Calculated properties

| Compound | Symmetry | System | Functional | Remark | Result | experiment |
|---|---|---|---|---|---|---|
| LuPdIn | P31m, no. 157 | - | r²SCAN | - | density of states within about 0.4 eV of the Fermi energy 0.543 states/eV per atom | - |
| hcp titanium | - | point defect In(Ti), 1 in 36 | GGA-PBEsol | - | density of states within about 0.4 eV of the Fermi energy 1.225 states/eV per atom | - |
| YTaO4 | P21 | (100) surface, 5.1 Å film | GGA-PBEsol | - | nearest-neighbor distance averaged over all atoms 1.969 Å; slab thickness between the outermost nuclei 4.409 Å; shortest interatomic distance d_min 1.843 Å | - |
| RuCoGa2 | P4/mmm | (110) surface, 8.2 Å film | r²SCAN | - | electronic density of states at the Fermi level N(EF) 0.796 states/eV per atom | - |
| MgZn3O4 | P3m1, no. 156 | - | HSE03 | - | calculated direct gap Eg,dir 2.662 eV | MgZn3O4 (alloy, P63mc): band gap 3.83 eV (film, optical absorption) |
| SnSiO4 | C222_1, no. 20 | - | r²SCAN | - | volume per atom 16.1 Å^3/atom | - |
| WMoSSe3 | P3m1 | Bi substituting for Mo, 1 in 4 | GGA-PBEsol | doubtful | net spin magnetization integrated over the cell 0.000 Bohr magnetons; largest atomic spin magnetic moment 0.000 Bohr magnetons | - |
| MoSeTe | P-6m2, no. 187 | point defect Sb(Te), 1 in 8 | PBE+D3(BJ) | - | substitutional energy 0.95 eV | - |
| silicon disulfide (001) | Pa-3, no. 205 | 5.7 Å film | GGA-PBEsol | doubtful: the cells may differ in a second way, such as a distortion that only some of them made, so their differences needn't come from the stated change | nearest-neighbor distance averaged over all atoms 2.130 Å; slab thickness between the outermost nuclei 4.859 Å; shortest interatomic distance d_min 2.127 Å | - |
| rock-salt titanium carbide | Fm-3m, no. 225 | point defect W(Ti), 1 in 16 | SCAN | - | density of states within about 0.4 eV of the Fermi energy 0.189 states/eV per atom | - |
| PdNiSi | P-62m | (10-10) surface, 5.3 Å film | GGA-PBEsol | - | surface energy 2.06 J m-2 | - |
| V2Cl2FBr3 | - | sheet | GGA-PBE | - | net spin moment 0.50 μB/atom | - |
| GeSb2STe3 | R3m | Au substituting for Ge, 1 in 4 | r²SCAN+rVV10 | - | unit-cell edge length a 4.154 Å; avg. dopant–NN distance (3 neighbors) 2.626 Å; lattice volume change on a per-atom basis -0.141 % | - |
| alpha-Ga2O3 | R-3c | - | GGA-PBE | - | formation enthalpy -1.79 eV atom⁻¹ | Ga2O3 (C2/m): formation enthalpy -1083.5 kJ/mol (298 K) |
| Pb3Cd2Se5 | C2/m, no. 12 | - | r²SCAN | - | shortest interatomic distance d_min 2.767 Å | - |
| Ta2O5 | Cmmm | (010) surface, 19.7 Å film | optB88-vdW | doubtful: it includes the strain energy of another functional's geometry | surface energy 0.90 J m-2 | - |